DFT results

According to r²SCAN, an Au-on-Ni substitution in Co3Ni2Si10 (P-1, triclinic) (1 in every 4 substituted) has an electronic density of states near the Fermi level (within about 0.4 eV) of 0.178 states/eV per atom.
At the HSE06@PBE level, ordered Ge0.5Si0.5O2 (Cmmm, orthorhombic) shows a theoretical band gap of 5.06 eV.
At the PBEsol level, the (010) surface of HfTiSe4 (Pc) (6.5 Å film) shows a nearest-neighbor distance averaged over all atoms of 2.453 Å, a separation of the film's two opposite outermost atomic planes of 5.948 Å and a shortest interatomic distance of 2.353 Å.
According to r²SCAN, HfZrTi2Si8 (C2) has a lattice parameter along the a axis of 3.597 Å, a unit-cell parameter b of 14.19 Å and a lattice constant c of 7.214 Å.
According to GFN1-xTB (tight binding), a Cr-on-Mo substitution in NbMoS2Se2 (P-6m2, hexagonal) (1 in every 4 substituted) (remark: doubtful: it relaxed to a cell whose proportions differ from the given one's by over 8%) has an electronic density of states near the Fermi level (within about 0.4 eV) of 0.726 states/eV per atom.
Measurements on bulk Na3PS4 (P-421c) find a band gap of 4.05 eV (powder, UV-vis diffuse reflectance). At the PBE+D3 level, the (001) β-Na3PS4 surface (13.8 Å slab) shows a theoretical band gap of 2.42 eV.
According to PET-MAD-S 1.6 (machine-learned potential), a neutral Na vacancy (site 2 of 2) in Na2Cd3S4 (P-43m, cubic) (supercell size: 36 atoms, reference: pure elements) has a formation energy E_f of 3.65 eV.
According to optB86b-vdW, In3Al3SbP2As3 (P31m, trigonal) has a mixing energy relative to InAlPAs and InAlSbAs in the P3m1 structure of -9.203 meV per atom.
In experiments on AgCl (Fm-3m), the electron affinity is 3 eV. According to r²SCAN+rVV10, the (001) rock-salt AgCl surface (Fm-3m, cubic) (10.9 Å slab) has a conduction band minimum below the vacuum level of 4.21 eV.
According to LDA, the (100) rutile GeO2 surface (4.4 Å slab) (remark: doubtful: it includes the strain energy of another functional's geometry) has a surface energy γ of 1.36 J m⁻².
According to r²SCAN, a two-dimensional (2D) nanosheet of ordered GaTe0.125Se0.375S0.5 has a formation energy of -0.67 eV/atom.
According to PBEsol, ordered Cd0.5Zn0.5Se0.75Te0.25 (Cm, monoclinic) (remark: doubtful: the gap is so narrow that the bands may be inverted) has a reciprocal of the direction-averaged inverse hole effective mass of 0.159 m0.
According to optB86b-vdW, the (0001) surface of Pt2Al3 (P-3m1) (5.2 Å film) (remark: doubtful: it includes the strain energy of another functional's geometry) has a surface energy γ of 1.61 J m⁻².
At the r²SCAN level, La2ThIr3Cd3 (Amm2, orthorhombic) shows a ρ of 11.49 g/cc, a nearest-neighbor distance averaged over all atoms of 2.891 Å, a lattice parameter along the a axis of 4.080 Å, a unit-cell parameter b of 13.05 Å, a lattice constant c of 7.725 Å and an average distance between Th and its 11 nearest neighbours of 3.220 Å.
At the PBEsol level, the (100) surface of Hf2GaSi (Pmn21) (3.7 Å film) shows an electronic density of states near the Fermi level (within about 0.2 eV) of 1.118 states/eV per atom.
At the HSE06 level, a Te-on-Br substitution (site 2 of 2) in Li3Cl2Br (P3m1, trigonal) (1 in every 8 substituted) shows a theoretical largest E_g near the Fermi energy of 3.450 eV, a theoretical energy separation between the highest filled and lowest empty states of 0.000 eV, a net magnetic moment of the simulation cell (spin only) of 1 μB and a maximum site-projected spin moment of 0.479 μB.
Measurements on CdTe (cubic, F-43m) find an electron affinity of 4.4 eV. At the LAK level, the (110) zinc-blende CdTe surface (9.4 Å slab) shows a conduction band minimum below the vacuum level of 3.73 eV.
At the PBE level, the neutral C interstitial in delafossite PdCrO2 (supercell size: 28 atoms, reference: pure elements) (remark: not the ground state) shows a formation energy E_f of 2.65 eV.
At the PBEsol level, the (110) CaH2 surface (Fm-3m, cubic) (17.1 Å slab) shows a conduction band minimum below the vacuum level of 2.43 eV.
At the LDA level, a (001)-cut slab of FeS2 (thickness: approx. 8 Å) shows an ionisation energy of 5.15 eV.
At the PBEsol level, InGa3Al2As6 (Pm, monoclinic) shows a formation energy of -0.32 eV/atom.
According to HSE06@PBE, a two-dimensional (2D) nanosheet of CdI2-type SnSe2 (1 layer thick) has an ionisation energy of 6.41 eV.
At the PBEsol level, a Co-on-Cu substitution (site 1 of 2) in CaCu2SnSe4 (I-4, tetragonal) (1 in every 8 substituted) shows a lattice parameter along the a axis of 5.848 Å, a lattice constant c of 11.88 Å, an average of the 4 shortest interatomic distances from the doping site of 2.333 Å and a per-atom volume change ΔV/V_0 of 0.018 %.
At the PBEsol level, the (11-20) CuGaS2 surface (P3m1, trigonal) (3.7 Å slab) shows a separation of the film's two opposite outermost atomic planes of 2.564 Å.